DFT-HSE06 predicts that Ir$_3$Si (I4/mcm) has a DOS near E$_F$ (about ±0.4 eV) of 0.380 states/eV per atom.

DFT-PBEsol predicts that MgIrGa (I4mm) (+1% biaxial strain in the (001) plane) has a minimum optical phonon frequency ω$_{min}$ at the Γ point (imaginary modes negative) of 162.2 cm^-1.

DFT-r2SCAN gives Mg$_2$SnSiP$_4$ (I$\bar{4}$) a harmonic mean of the directional hole effective masses of 0.446 m_e.

PET-OMat-S (machine-learned potential) predicts that NaGeSb (P6$_3$mc) (under biaxial strain of +1% in the (0001) plane) has an E$_{strain}$ of 1.201 meV atom⁻¹ and a direction-averaged in-plane stress σ$_{ip}$ (positive for tension) of 0.664 GPa.

PET-OMat-S (machine-learned potential) predicts that Co$_4$Al$_3$Ge (Pmmm) has a V/N of 11.7 Å³ per atom.

DFT-PBEsol gives Br5ClInLi2Rb (P1, no. 1) (1 GPa) a low-frequency dielectric constant of 6.7.

DFT-PBEsol gives CaCuNiGa$_2$ (I$\bar{4}$m2) a DOS near E$_F$ (about ±0.2 eV) of 0.533 states/eV per atom, a free-carrier plasma energy averaged over all directions of 5.956 eV, an in-plane Drude plasma frequency of 6.140 eV, a product of resistivity and electron mean free path, averaged over directions of 9.323 10⁻¹⁶ Ω m² and a (ρλ)_ab of 8.467 10⁻¹⁶ Ω m².

PET-OMAD-S (machine-learned potential) gives Nb$_3$Sb (Pm$\bar{3}$n) (at 4 GPa) (remark: without LO-TO splitting) a highest Γ-point phonon frequency of 246 cm^-1. In experiments on Nb3Sb (Pm-3n) at ambient pressure, the highest zone-centre phonon is 264.6 cm⁻¹ (single crystal, 33 K, Raman scattering).